DFT results

Crystal & Symmetry & System & experiment & Theory & Remark & Result \\
\hline
MnNiSe2 & P-3m1 & on the lattice of FeNiSe2 & - & DFT (PBEsol) & - & mean nearest-neighbor separation 2.427 Å; average Mn-site bond length (8 nearest neighbors) 2.484 Å \\
gallium(III) phosphide & - & - & band gap 2.26 eV (zinc blende, indirect) & GW (G0W0 from PBE) & - & calculated band-gap energy 2.21 eV \\
Bi1 Sb1 Sc2 Se4 Te2 & - & 2D slab, -1% biaxial strain in its plane & - & DFT (r2SCAN) & doubtful & valence band maximum below the vacuum level 4.59 eV \\
Ga4P3As & Pmm2 & - & - & GFN1-xTB (tight binding) & - & volume per atom 22.8 A^3/atom \\
C1 N1 Ti1 W1 & R3m & at 12 GPa & - & DFT (PBE) & - & volume per atom 9.8 A^3/atom \\
Co6 Ge6 Mg1 & P6/mmm & -3% biaxial strain in the (0001) plane & - & DFT (PBEsol) & - & out-of-plane strain ε_⊥ for the (0001) orientation 1.551 % \\
Li5 O5 Sb1 & C2/m & +1.5% uniaxial strain along [001] & - & GLLB-SC & - & harmonic average of the effective mass of holes over crystal directions 1.582 m0 \\
Co2 Mo1 Ti3 & Fmm2 & +2% uniaxial strain along [100] & - & SevenNet-0 (machine-learned potential) & - & volume per atom 14.5 A^3/atom \\
ZrMnAs & Pnma & - & - & DFT (PBE) & - & magnetic moment per atom 0.68 μB/atom \\
Sc1 Se2 Ta1 Te2 & P3m1 & +1% uniaxial strain along [11-20] & - & PBE+D3(BJ) & - & volume per atom 24.8 A^3/atom \\
ordered AlAs0.5P0.5 & R3m & - & - & DFT (LDA) & - & energy difference ΔE with respect to the P3m1 arrangement having 17% dissimilar-atom pairs 0.059 meV per atom \\
aluminum & - & - & volume 16.41 Å³/atom (diffraction) & RPBE & - & volume per atom 16.8 A^3/atom \\
Ga8As7P & P3m1 & -0.8% biaxial strain in the (0001) plane & - & GFN1-xTB (tight binding) & - & frequency of the lowest Γ-point optical mode (negative values denote imaginary frequencies) 25.71 cm⁻¹ \\
MoGeSi & Pnma & -1.2% biaxial strain in the (001) plane & - & PET-MAD-S 1.6 (machine-learned potential) & - & volume per atom 14.5 A^3/atom \\
ordered LiBr0.75Cl0.25 & Pm-3m & +3.38% shear strain between [001] and [110] & - & DFT (PBE) & - & energy relative to the unstrained structure 1.444 meV per atom; shear stress component 0.683 GPa \\
ordered Hf1.5Ti1.5N2O3 & Cm & +2.4% biaxial strain in the (001) plane, other dimensions held & - & DFT (PBEsol) & doubtful & harmonic average of the effective mass of holes over crystal directions 1.758 m0 \\
Cl4 Cu1 Ga1 & Cmmm & at 6 GPa & Cl4 Cu1 Ga1 (P-42c) at ambient pressure: volume 24.90 Å³/atom (288 K, diffraction) & DFT (PBEsol) & - & volume per atom 18.2 A^3/atom \\
Hf2TiC3 & I4/mmm & - & - & DFT (PBE) & without LO-TO splitting & highest-frequency Γ mode without LO–TO splitting 690 cm⁻¹ \\
Ag1 Cu1 Sn1 & I4mm & - & - & DFT (PBEsol) & - & density of electronic states g(E) within roughly 0.2 eV on either side of the Fermi level 0.281 states/eV per atom; mean Fermi speed 10.51 10⁵ m/s \\
CaZnO2 & P-4m2 & - & - & DFT (PBEsol) & - & harmonic average of the effective mass of holes over crystal directions 3.138 m0 \\
Ga2Al4PAs5 & P3m1 & - & - & HSE06@PBE & - & calculated minimum direct energy gap 1.804 eV \\
Ni1 Pt1 Ru2 Si4 & Pm & - & - & MACE-MPA-0 (machine-learned potential) & - & volume per atom 13.8 A^3/atom \\
ordered ZnSn0.5Ge0.5N2 & Pc & -1% biaxial strain in the (010) plane & - & DFT (PBE) & - & electron effective mass m* 0.10 m0 \\
ordered Ta0.8Nb0.2N & P-6m2 & - & - & DFT (PBEsol) & - & density of electronic states g(E) within roughly 0.2 eV on either side of the Fermi level 0.040 states/eV per atom \\
4H-gold & - & - & - & DFT (r2SCAN) & doubtful & mean Fermi speed 14.05 10⁵ m/s \\
ordered Mg0.25Zn0.75O & P3m1 & -1.2% biaxial strain in the (0001) plane & Mg0.25Zn0.75O (alloy, P63mc): band gap 3.83 eV (film, optical absorption) & PBE+D3(BJ) & - & calculated band-gap energy 1.38 eV \\
Mo1 Nb2 O6 & P42/mnm & -2.25% uniaxial strain along [001] & - & DFT (r2SCAN) & - & unit cell dimension a 4.955 Å; lattice parameter c 8.390 Å; theoretical density 6.091 g/cm3; mean nearest-neighbor separation 2.014 Å; minimum distance from Mo to its nearest neighbors 2.052 Å; maximum distance from Mo to its first-shell neighbors 2.099 Å \\
IrCo2Ni & P-6m2 & - & - & PET-OMat-S (machine-learned potential) & - & formation energy from the elements 0.06 eV/atom \\
Bi1 S1 Sb1 Te2 & R3m & - & - & revTPSS & doubtful: it includes the strain energy of another functional's geometry & formation energy from the elements 0.03 eV/atom \\
Re1 Se4 Sn1 & P3m1 & at 2 GPa & - & DFT (LDA) & - & density of electronic states g(E) within roughly 0.2 eV on either side of the Fermi level 0.576 states/eV per atom; spin polarisation of the electronic states near the Fermi level 35.33 %; maximum local spin moment 0.647 Bohr magnetons \\
Al8 Co3 Cu3 Ni2 & Pmm2 & at 5 GPa & - & DFT (LDA) & doubtful: the smearing may have much effect on the result & magnetic moment per atom 0.00 μB/atom \\
Al3 As1 P2 & P3m1 & +6.75% shear strain between [1-100] and [11-20] & - & DFT (LDA) & - & calculated band-gap energy 0.74 eV \\